Task: estimate the r2SCAN+D3(BJ) result for hexagonal CsLa2O4Rb (space group P-6m2, #187) (remark: without LO-TO splitting).
Answer: highest optical phonon frequency at Γ 439 cm⁻¹

Task: estimate the PBEsol+D3(BJ) result for monoclinic Cd2MgTe4Zn (space group Cm, #8).
Answer: mean atomic volume 30.9 Å³ per atom

Q: What does DFT (PBEsol) give for tetragonal AlZn3 (space group I4/mmm, #139)?
A: The calculated Eg is 0.00 eV.

Q: What does SOGGA11 give for TiRhCo2 (space group P4/mmm)?
A: The mean density of states in a window of roughly ±0.4 eV centred on EF is 1.471 states/eV per atom.

Q: What does HISS give for InGaB2N4 (space group R3m)?
A: The calculated Eg is 2.61 eV.

Task: estimate the DFT (PBEsol) result for orthorhombic AuCo2Fe2Ti (space group Imm2, #44) (+2% biaxial strain in the (001) plane) (remark: doubtful).
Answer: mean density of states in a window of roughly ±0.2 eV centred on EF 0.787 states/eV per atom, spin polarization near the Fermi level -37.03 %, maximum site-projected spin moment 2.210 Bohr magnetons, E_strain 9.492 meV per atom and average in-plane stress (tensile positive) 5.923 GPa

Q: What does rev-vdW-DF2 give for tetragonal CoFeS2 (space group P-4m2, #115) (on the lattice of MnCoS2)?
A: The mean density of states in a window of roughly ±0.2 eV centred on EF is 0.481 states/eV per atom and the Fermi-surface average of vF is 3.437 10⁵ m/s.

Task: estimate the PET-OMAD-S (machine-learned potential) result for scheelite-type barium tungstate.
Answer: bulk modulus 60 GPa
When BaWO4 (I41/a) is measured, the bulk modulus is 57 GPa (scheelite, powder x-ray diffraction under pressure).

Q: What does r2SCAN meta-GGA give for trigonal BeS2SeZn2 (space group P3m1, #156)?
A: The maximum zone-centre phonon frequency ω_max of the modelled cell is 538.1 cm⁻¹.

Task: estimate the r2SCAN meta-GGA result for orthorhombic AgSSeY (space group Cmm2, #35).
Answer: formation enthalpy -1.51 eV per atom

Q: What does DFT-LDA give for tetragonal BrI5K2Mn (space group I4mm, #107)?
A: The net spin moment is 0.36 μ_B/atom.

Task: estimate the DFT (PBEsol) result for MoAg (space group Amm2).
Answer: formation enthalpy 0.46 eV per atom